First-principles data

Na₉RhSi₆O₁₈ (space group Pc, monoclinic); r2SCAN+rVV10; average volume per atom 11.3 Å³ per atom
KNaMg₂H₂F₄ (space group P4/mmm, tetragonal); r2SCAN+rVV10; average volume per atom 11.9 Å³ per atom
rubidium gallium sulfide RbGa₃S₅ (space group P2₁/c, monoclinic); r2SCAN+rVV10; average volume per atom 25.0 Å³ per atom
CuCdBeGaTe₄ (space group I4̄, tetragonal); r2SCAN; average volume per atom 27.8 Å³ per atom
barium rhenium osmium silicide BaReOs₃Si₄ (space group P1, triclinic); r2SCAN; average volume per atom 18.0 Å³ per atom
Dy2LuPbB (space group P4/mmm); r2SCAN; average volume per atom 24.7 Å³ per atom
potassium tin hydride K₂SnH₆ (space group Fm3̄m, cubic); r2SCAN; average volume per atom 15.4 Å³ per atom
bismuth telluride Bi₈Te (space group Pnma, orthorhombic); vdW-DF3-opt2; average volume per atom 35.2 Å³ per atom
Ti-Nb-V-Mo compound TiNb₃V₇Mo (space group Cm, monoclinic); r2SCAN; average volume per atom 15.2 Å³ per atom
indium gallium nitride InGa₂N₃ (space group Cc, monoclinic); r2SCANh; average volume per atom 12.5 Å³ per atom
Nb₄C₃O₂ (space group P3̄m1, trigonal); r2SCAN; average volume per atom 11.8 Å³ per atom
CaCdHf2O6 (space group R3); r2SCAN; average volume per atom 13.3 Å³ per atom
Fe-Ni compound FeNi₈ (space group I4/mmm, tetragonal); r2SCAN; average volume per atom 10.6 Å³ per atom
iridium telluride Ir₂Te₅ (space group P1, triclinic); r2SCAN+rVV10; average volume per atom 24.2 Å³ per atom
CsRb2TaTe4 (space group Pnma); r2SCAN+rVV10; average volume per atom 42.8 Å³ per atom
BaSr₃Al₂Ir₂SbAsO₆ (space group P4mm, tetragonal); r2SCAN; average volume per atom 16.1 Å³ per atom
Rb-Pd compound Rb₄Pd (space group P3̄m1, trigonal); r2SCAN+rVV10; average volume per atom 75.5 Å³ per atom
aluminum boride Al₂B₃ (space group R3̄m, rhombohedral); LDA; average volume per atom 9.1 Å³ per atom
Na₄Al₂TaNbO₁₀ (space group Pm, monoclinic); r2SCAN; average volume per atom 12.1 Å³ per atom
Al₆As₄O₁₅ (space group P1̄, triclinic); r2SCAN; average volume per atom 12.9 Å³ per atom
Hf-Nb-Mo compound HfNb₅Mo₆ (space group P4/mmm, tetragonal); r2SCAN; average volume per atom 17.0 Å³ per atom
sodium copper aluminum telluride NaCuAl₂Te₄ (space group I4̄2m, tetragonal); r2SCAN+rVV10; average volume per atom 30.0 Å³ per atom
NF₃·3HF (space group R3̄, rhombohedral); r2SCAN+rVV10; average volume per atom 11.1 Å³ per atom
tin germanide Sn₁₇Ge₂ (space group P1, triclinic), non-spin-polarized; r2SCAN; average volume per atom 35.7 Å³ per atom
vanadium(IV) oxide(M1); r2SCAN; average volume per atom 9.7 Å³ per atom [expt.: volume 9.79 Å³/atom (diffraction)]
AuSbTe (space group C2/c, monoclinic); r2SCAN+rVV10; average volume per atom 27.3 Å³ per atom
10H-carborundum (space group P3m1, trigonal); r2SCAN; average volume per atom 10.3 Å³ per atom [expt.: volume 10.34 Å³/atom (diffraction)]
RuOs3Al12 (space group Amm2); HSE06; average volume per atom 17.4 Å³ per atom
manganese aluminum silicide Mn₆AlSi (space group P4/mmm, tetragonal); r2SCAN; average volume per atom 12.7 Å³ per atom
Cd2ZnInGaAs2Se2S (space group Cm); r2SCAN; average volume per atom 25.5 Å³ per atom
La₃NdNi₂Ti₂O₁₂ (space group P1̄, triclinic); r2SCAN; average volume per atom 12.1 Å³ per atom
Ta-Re-Mn compound Ta₂ReMn (space group Fm3̄m, cubic); r2SCAN+rVV10; average volume per atom 15.2 Å³ per atom